DFT results

ordered MgGe$_{0.5}$Si$_{0.5}$N$_{2}$ (Pc); PET-MAD-S 1.6+D3(BJ) (machine-learned potential); volume 11 Å³ per atom
γ-TiAl (P4/mmm); EAM (force field); volume 17 Å³ per atom
ordered In$_{0.5}$Ga$_{0.25}$Al$_{0.25}$Sb$_{0.375}$As$_{0.625}$ (Amm2); PBEsol; volume 28 Å³ per atom
ordered SnZr$_{0.5}$Ti$_{0.5}$O$_{3}$ (R3m); PBEsol; volume 13 Å³ per atom
MgZn3O4 (R3m); PBEsol; volume 12 Å³ per atom
CoCuAl2 (Cmme); PBE; volume 13 Å³ per atom
ordered In$_{0.5}$Ga$_{0.5}$Sb$_{0.5}$As$_{0.5}$ (R3m); r2SCAN; volume 29 Å³ per atom
B2 YIn (Pm-3m); rVV10; volume 27 Å³ per atom [experiment: volume = 27.65 Å³/atom (diffraction)]
rock-salt RbF (Fm-3m); SevenNet-l3i5 (machine-learned potential); volume 24 Å³ per atom [experiment: volume = 22.43 Å³/atom (diffraction)]
Al4NiAg3 (R-3m); PBE; volume 16 Å³ per atom
InGa$_{2}$Al$_{3}$P$_{6}$ (Cm); PBE; volume 22 Å³ per atom
MgO; PBE; volume 10 Å³ per atom [experiment: volume = 9.34 Å³/atom (296 K, diffraction)]
CoFe$_{2}$ (Cmmm); MEAM (force field); volume 12 Å³ per atom
ordered Zn$_{0.75}$Cd$_{0.25}$Se (P-43m); PET-OMAD-S (machine-learned potential); volume 24 Å³ per atom
Ni$_{3}$Al$_{4}$ (C2/m); SevenNet-l3i5 (machine-learned potential); volume 14 Å³ per atom
MnFe$_{2}$Co$_{2}$ (C2/m); PET-OMat-S (machine-learned potential); volume 12 Å³ per atom
MoCrSi4 (C2/m); MACE-MPA-0 (machine-learned potential); volume 13 Å³ per atom
Nb$_{2}$Se$_{8}$I (I422); MACE-MPA-0 (machine-learned potential); volume 29 Å³ per atom
AlAs (I-4m2); PET-OMat-S (machine-learned potential); volume 24 Å³ per atom [experiment: AlAs (F-43m): volume = 22.67 Å³/atom (diffraction)]
NiAl$_{5}$ (Cmmm); PBE; volume 15 Å³ per atom
Cu$_{2}$AlBSe$_{4}$ (I-4); PET-OMat-S (machine-learned potential); volume 20 Å³ per atom
WGeSi (I4mm); PBE; volume 15 Å³ per atom
cubic perovskite SrZrO$_{3}$; SevenNet-0+D3(BJ) (machine-learned potential); volume 15 Å³ per atom [experiment: SrZrO3 (Pnma): volume = 13.79 Å³/atom (diffraction)]
CoNiSi$_{4}$ (R-3m); SevenNet-0 (machine-learned potential); volume 13 Å³ per atom
ThCd2 (P6/mmm); PET-MAD-S 1.6 (machine-learned potential); volume 25 Å³ per atom
ordered W$_{0.5}$Mo$_{0.5}$Si$_{2}$ (C2/m); PBEsol; volume 13 Å³ per atom
ordered LaIn$_{0.5}$Ga$_{0.5}$O$_{3}$ (R-3); PBEsol; volume 13 Å³ per atom
SbGaSe$_{2}$Te (C2/m); PBE+D3(BJ); volume 25 Å³ per atom
AlGa3Se4 (P3m1); PET-OMAD-S+D3(BJ) (machine-learned potential); volume 23 Å³ per atom
zinc-blende SiGe (F-43m); r2SCAN; volume 21 Å³ per atom
FeAs$_{2}$ (Pnnm); PBEsol; volume 15 Å³ per atom [experiment: volume = 15.23 Å³/atom (diffraction)]
MgSiN$_{2}$ (P3m1); PET-OMat-S+D3(BJ) (machine-learned potential); volume 11 Å³ per atom